DFT results

K2Pd(CN)4 (P21/c) was studied in r²SCAN, where its volume equals 20.3 A^3/atom. Experiment gives K2Pd(CN)4 (P21/c) a volume of 20.44 Å³/atom (diffraction).

Within r²SCAN, Sc2Y2O (P4/mmm) is found to have a C11 of 99.5 GPa, a C12 of 32.0 GPa, a C13 of 60.2 GPa, a C33 of 155 GPa, a C44 of 62.2 GPa and a C66 of 51.4 GPa.